Calculated properties

formula; symmetry; case; experiment; functional; remark; result
GaInTe2; P-6m2, No. 187; -; -; PBE+D3(BJ); -; elastic constant C44 9.91 GPa
GaInO6Sc2; P-6m2, No. 187; -; -; SevenNet-0 (machine-learned potential); -; elastic constant C44 72.26 GPa
KBiTe2; R-3m; -; -; SevenNet-0 (machine-learned potential); -; "elastic constant C44 12.83 GPa; Poisson's ratio (Hill average) 0.304; longitudinal speed of sound in a polycrystal 2.671 km/s; transverse speed of sound in a polycrystal 1.416 km/s; elastic Debye temperature 140.1 K"
Al2CuZr; P4/nmm, No. 129; -; -; PET-OMat-S (machine-learned potential); -; "elastic constant C44 55.80 GPa; Poisson's ratio (Hill average) 0.275; longitudinal speed of sound in a polycrystal 5.661 km/s; transverse speed of sound in a polycrystal 3.154 km/s; elastic Debye temperature 408.7 K"
BInNSb; R3m, No. 160; -; -; PET-OMat-S (machine-learned potential); -; elastic constant C44 28.80 GPa
AlAs3Ga2; I-4m2, No. 119; -; -; PET-MAD-S 1.6 (machine-learned potential); -; "elastic constant C44 51.83 GPa; Poisson's ratio (Hill average) 0.245; Vickers hardness (empirical estimate) 6.054 GPa; longitudinal speed of sound in a polycrystal 5.009 km/s; transverse speed of sound in a polycrystal 2.910 km/s; elastic Debye temperature 338.7 K"
PdRu; P4/mmm; on the lattice of NiRu; -; PET-OMat-S (machine-learned potential); -; "elastic constant C44 302.0 GPa; Poisson's ratio (Hill average) 0.311; longitudinal speed of sound in a polycrystal 7.374 km/s; transverse speed of sound in a polycrystal 3.862 km/s; elastic Debye temperature 556.6 K"
Ge9Si; I-4m2, No. 119; -; -; Tersoff (force field); -; "elastic constant C44 67.31 GPa; Poisson's ratio (Hill average) 0.202; Vickers hardness (empirical estimate) 8.725 GPa; longitudinal speed of sound in a polycrystal 5.529 km/s; transverse speed of sound in a polycrystal 3.377 km/s; elastic Debye temperature 394.2 K"
In; I4/mmm; -; C44 6.52 GPa (tetragonal, single crystal); PBE+D3(BJ); -; elastic constant C44 7.99 GPa
Ga3In2Sb5; R3m, No. 160; -; -; PET-OMAD-S (machine-learned potential); -; elastic constant C44 19.92 GPa
Cd3S3SeZn; P3m1, No. 156; -; -; Stillinger-Weber (force field); -; "elastic constant C44 36.54 GPa; Poisson's ratio (Hill average) 0.244; longitudinal speed of sound in a polycrystal 4.888 km/s; transverse speed of sound in a polycrystal 2.844 km/s; elastic Debye temperature 324.3 K"
InLi2Ni; F-43m, No. 216; -; -; GGA-PBEsol; -; "elastic constant C44 49.13 GPa; Poisson's ratio (Hill average) 0.301; longitudinal speed of sound in a polycrystal 4.369 km/s; transverse speed of sound in a polycrystal 2.332 km/s; elastic Debye temperature 319.2 K"
zhangpeishanite (BaClF); -; -; C44 20.4 GPa (sound velocities); SevenNet-l3i5 (machine-learned potential); -; "elastic constant C44 15.03 GPa; Poisson's ratio (Hill average) 0.318; longitudinal speed of sound in a polycrystal 3.667 km/s; transverse speed of sound in a polycrystal 1.896 km/s; elastic Debye temperature 218.0 K"
CSiTiW; R3m, No. 160; -; -; PET-MAD-S 1.6 (machine-learned potential); -; "elastic constant C44 111.8 GPa; Poisson's ratio (Hill average) 0.294; longitudinal speed of sound in a polycrystal 6.138 km/s; transverse speed of sound in a polycrystal 3.315 km/s; elastic Debye temperature 469.9 K"
Pb3SeSi; P3m1, No. 156; -; -; PET-OMat-S (machine-learned potential); -; elastic constant C44 7.18 GPa
Ru11Ta; R32, No. 155; -; -; GFN1-xTB (tight binding); -; elastic constant C44 145.0 GPa
ClIIn2; P4/mmm, No. 123; -; -; MACE-MPA-0 (machine-learned potential); -; "elastic constant C44 2.76 GPa; Poisson's ratio (Hill average) 0.353"
Pd; Fm-3m; -; C44 71.73 GPa (fcc, single crystal, 300 K, adiabatic), Poisson's ratio 0.39 (fcc, 298 K, annealed), longitudinal speed of sound 4372 m/s (polycrystal, 293 K), transverse speed of sound 1900 m/s (fcc), Debye temperature 275 K; GGA-PBEsol; -; "elastic constant C44 76.74 GPa; Poisson's ratio (Hill average) 0.381; longitudinal speed of sound in a polycrystal 4.759 km/s; transverse speed of sound in a polycrystal 2.090 km/s; elastic Debye temperature 287.9 K"
OSiZr; P4/nmm, No. 129; -; -; PET-MAD-S 1.6 (machine-learned potential); -; "elastic constant C44 106.2 GPa; Poisson's ratio (Hill average) 0.216; longitudinal speed of sound in a polycrystal 7.549 km/s; transverse speed of sound in a polycrystal 4.544 km/s; elastic Debye temperature 631.9 K"
hcp lanthanum; -; -; "La (dhcp, P63/mmc): Debye temperature 142 K; La (hexagonal, P63/mmc): longitudinal speed of sound 2770 m/s (293 K); La (α, P63/mmc): Poisson's ratio 0.28 (298 K), transverse speed of sound 1540 m/s"; PET-OMat-S (machine-learned potential); -; "elastic constant C44 7.16 GPa; Poisson's ratio (Hill average) 0.347; longitudinal speed of sound in a polycrystal 2.263 km/s; transverse speed of sound in a polycrystal 1.095 km/s; elastic Debye temperature 109.3 K"
AlHf4N3; P63/mmc, No. 194; -; -; PET-OMAD-S (machine-learned potential); -; "elastic constant C44 132.2 GPa; Poisson's ratio (Hill average) 0.246; longitudinal speed of sound in a polycrystal 5.282 km/s; transverse speed of sound in a polycrystal 3.065 km/s; elastic Debye temperature 426.2 K"
In2SeTe; R3m, No. 160; -; -; LDA; doubtful; "elastic constant C44 13.87 GPa; Poisson's ratio (Hill average) 0.275"
HfMo2N3; P-6m2, No. 187; -; -; PET-MAD-S 1.6 (machine-learned potential); -; "elastic constant C44 223.4 GPa; Poisson's ratio (Hill average) 0.258; longitudinal speed of sound in a polycrystal 6.910 km/s; transverse speed of sound in a polycrystal 3.949 km/s; elastic Debye temperature 594.1 K"
In2GaAs3; P3m1; on the lattice of In2GaSb3; -; GGA-PBE; -; "elastic constant C44 18.57 GPa; Poisson's ratio (Hill average) 0.030; longitudinal speed of sound in a polycrystal 3.086 km/s; transverse speed of sound in a polycrystal 2.148 km/s; elastic Debye temperature 213.7 K"
Ni5Cd4Ga; P4/m; -; -; PET-OMat-S (machine-learned potential); -; elastic constant C44 60.62 GPa
Al3PbPd4; R3, No. 146; -; -; PET-MAD-S 1.6 (machine-learned potential); -; "elastic constant C44 41.18 GPa; Poisson's ratio (Hill average) 0.337; longitudinal speed of sound in a polycrystal 4.511 km/s; transverse speed of sound in a polycrystal 2.238 km/s; elastic Debye temperature 297.0 K"
Hg2SSe; R3m, No. 160; in the Cd2SSe lattice; -; GGA-PBEsol; -; "elastic constant C44 11.28 GPa; Poisson's ratio (Hill average) 0.401; longitudinal speed of sound in a polycrystal 3.180 km/s; transverse speed of sound in a polycrystal 1.292 km/s; elastic Debye temperature 146.1 K"
Al3As2Sb; P3m1, No. 156; -; -; MACE-MPA-0 (machine-learned potential); -; elastic constant C44 26.17 GPa
Pd4In; P-6m2; -; -; PET-OMat-S (machine-learned potential); -; elastic constant C44 38.76 GPa
InSSeTl; P4/mmm, No. 123; -; -; PET-OMAD-S (machine-learned potential); -; "elastic constant C44 14.37 GPa; Poisson's ratio (Hill average) 0.378; longitudinal speed of sound in a polycrystal 3.216 km/s; transverse speed of sound in a polycrystal 1.424 km/s; elastic Debye temperature 165.8 K"
Ga2P2Sr; P63/mmc, No. 194; -; -; vdW-DF-C09; -; "elastic constant C44 44.55 GPa; Poisson's ratio (Hill average) 0.215; longitudinal speed of sound in a polycrystal 5.389 km/s; transverse speed of sound in a polycrystal 3.248 km/s; elastic Debye temperature 379.9 K"
Al5As2P3; R3m, No. 160; -; -; MACE-MPA-0 (machine-learned potential); -; elastic constant C44 35.43 GPa